Calculated properties

PBE+U predicts that SrCa₂V₂O₇ [Cmcm] has a lattice constant a of 18.99 Å, a lattice constant b of 5.615 Å and a lattice constant c of 5.556 Å. GGA-PBEsol gives Li4CaN2 [I41/amd] a lattice constant a of 3.738 Å, a lattice constant c of 25.31 Å, a density of 1.800 g/cm³, a mean distance to the nearest neighbour of 2.017 Å, a shortest distance from Li to its first shell of neighbours of 1.870 Å and a longest distance from Li to its first shell of neighbours of 2.161 Å. GGA-PBE predicts that Ca₂Mg₄AsBi₃ [Cm] (uniaxially strained by +1.2% along [001]) has a lattice constant a of 17.19 Å, a lattice constant b of 4.670 Å, a lattice constant c of 8.214 Å, a density of 5.027 g/cm³, a mean distance to the nearest neighbour of 2.910 Å and a shortest distance from As to its first shell of neighbours of 2.733 Å. GGA-PBE gives Li₃Te₄VO₁₂ [P1] a lattice constant a of 5.623 Å, a lattice constant b of 6.539 Å, a lattice constant c of 7.964 Å, a density of 4.478 g/cm³ and a mean distance to the nearest neighbour of 1.878 Å. DFT-LDA gives ordered Cd₀.₅Zn₀.₅O [P3m1] a lattice constant a of 3.324 Å, a lattice constant c of 5.583 Å, a density of 6.522 g/cm³ and a mean distance to the nearest neighbour of 1.991 Å. GGA-PBEsol predicts that LiMgGa₂Ge₂ [P3m1] has a lattice constant a of 4.386 Å, a lattice constant c of 6.547 Å, a density of 4.810 g/cm³, a mean distance to the nearest neighbour of 2.687 Å, a shortest distance from Li to its first shell of neighbours of 2.842 Å and a longest distance from Li to its first shell of neighbours of 3.302 Å. GGA-PBE gives K₄Cd₂CS₂ [P4/mmm] (under 1.5 GPa pressure) a lattice constant a of 4.887 Å, a lattice constant c of 9.808 Å, a density of 3.242 g/cm³ and a mean distance to the nearest neighbour of 2.848 Å. PBE+U gives Na6MnV2F18 [P1] a lattice constant a of 4.718 Å, a lattice constant b of 9.615 Å and a lattice constant c of 9.615 Å. PBE+U predicts that Mg₂EuPd₃In [Pmmn] has a lattice constant a of 4.524 Å, a lattice constant b of 7.616 Å and a lattice constant c of 8.662 Å. PBE+D3(BJ) predicts that NbW₂MoS₈ [P3m1] (-1% (0001) biaxial strain) has a lattice constant a of 3.155 Å, a lattice constant c of 24.11 Å, a density of 6.496 g/cm³, a mean distance to the nearest neighbour of 2.412 Å, a shortest distance from S to its first shell of neighbours of 2.400 Å and a longest distance from S to its first shell of neighbours of 2.435 Å. GGA-PBE predicts that Cd₂ZnTe₃ [I4̄m2] has a lattice constant a of 4.557 Å, a lattice constant c of 19.41 Å, a density of 5.543 g/cm³ and a mean distance to the nearest neighbour of 2.772 Å. GGA-PBE predicts that Nb₄Pd₃P₈ [P4̄m2] (under 3 GPa pressure) has a lattice constant a of 3.573 Å, a lattice constant c of 17.76 Å, a density of 6.873 g/cm³, a mean distance to the nearest neighbour of 2.500 Å, a shortest distance from P to its first shell of neighbours of 2.374 Å and a longest distance from P to its first shell of neighbours of 2.692 Å. r²SCAN predicts that CuPd₂AuSn₂ [P3̄m1] (under 5 GPa pressure) has a lattice constant a of 4.575 Å, a lattice constant c of 5.474 Å, a density of 11.90 g/cm³, a mean distance to the nearest neighbour of 2.681 Å, a shortest distance from Sn to its first shell of neighbours of 2.653 Å and a longest distance from Sn to its first shell of neighbours of 3.043 Å. PBE+U predicts that NaCuCoO2 [Pnma] has a lattice constant a of 6.163 Å, a lattice constant b of 3.065 Å and a lattice constant c of 13.48 Å. Experimentally, unstrained MgO (Fm-3m) has a = 4.213 Å (300 K, diffraction). Experimentally, unstrained MgO (periclase, Fm-3m) has a density of 3.56 g/cm³ (synthetic). GGA-PBE predicts that rock salt magnesium oxide (-1.6% (111) biaxial strain) has a lattice constant a of 4.209 Å, a density of 3.591 g/cm³, a mean distance to the nearest neighbour of 2.105 Å, a shortest distance from Mg to its first shell of neighbours of 2.105 Å, a longest distance from Mg to its first shell of neighbours of 2.105 Å and a strain normal to the (111) plane of 0.529 %. GGA-PBEsol predicts that WGeSi [I4mm] has a lattice constant a of 3.256 Å, a lattice constant c of 8.016 Å, a density of 11.12 g/cm³, a mean distance to the nearest neighbour of 2.631 Å, a shortest distance from W to its first shell of neighbours of 2.633 Å and a longest distance from W to its first shell of neighbours of 2.731 Å. GGA-PBEsol predicts that CoZnOS [P3m1] (+1.2% (0001) biaxial strain) has a lattice constant a of 3.480 Å, a lattice constant c of 5.656 Å, a density of 4.825 g/cm³, a mean distance to the nearest neighbour of 2.049 Å, a shortest distance from S to its first shell of neighbours of 2.233 Å and a longest distance from S to its first shell of neighbours of 2.250 Å. r2SCAN+D3(BJ) gives Sb2PI [P3m1] (at 6 GPa) a lattice constant a of 3.836 Å, a lattice constant c of 23.81 Å, a density of 6.592 g/cm³, a mean distance to the nearest neighbour of 2.826 Å, a shortest distance from Sb to its first shell of neighbours of 2.610 Å and a longest distance from Sb to its first shell of neighbours of 3.214 Å. GGA-PBE predicts that ordered Sn₀.₅Ge₀.₅Te [Pm] (+3% (001) biaxial strain) has a lattice constant a of 4.666 Å, a lattice constant b of 4.495 Å, a lattice constant c of 6.301 Å, a density of 5.623 g/cm³, a mean distance to the nearest neighbour of 2.908 Å and a shortest distance from Ge to its first shell of neighbours of 2.834 Å. GGA-PBEsol gives Cd₃SeTe₂ [C2] a lattice constant a of 7.543 Å, a lattice constant b of 4.496 Å, a lattice constant c of 10.07 Å, a density of 6.529 g/cm³, a mean distance to the nearest neighbour of 2.749 Å and a β of the conventional cell of 90.01 °. GGA-PBE predicts that HfNbC₂ [Pmmn] has a lattice constant a of 3.218 Å, a lattice constant b of 4.564 Å, a lattice constant c of 6.456 Å, a density of 10.35 g/cm³ and a mean distance to the nearest neighbour of 2.262 Å. Experiment gives CoFe (wairauite, Pm-3m) a density of 8.2 g/cm³. GGA-PBEsol gives CoFe [P2/c] a lattice constant a of 2.426 Å, a lattice constant b of 7.901 Å, a lattice constant c of 4.836 Å, a density of 8.726 g/cm³, a mean distance to the nearest neighbour of 2.412 Å and a β of the conventional cell of 109.5 °. As measured, CuO (tenorite, C2/c) has a density of 6.4 g/cm³. r²SCAN gives CuO [P42/mmc] a lattice constant a of 2.899 Å, a lattice constant c of 5.135 Å, a density of 6.123 g/cm³, a mean distance to the nearest neighbour of 1.936 Å, a shortest distance from O to its first shell of neighbours of 1.936 Å and a longest distance from O to its first shell of neighbours of 1.936 Å. GGA-PBE gives ordered Cs₀.₅Li₀.₅PbCl₃ [P4/mmm] (under 4.5 GPa pressure) a lattice constant a of 5.340 Å, a lattice constant c of 10.97 Å, a density of 4.073 g/cm³, a mean distance to the nearest neighbour of 2.890 Å, a shortest distance from Pb to its first shell of neighbours of 2.667 Å and a longest distance from Pb to its first shell of neighbours of 2.816 Å.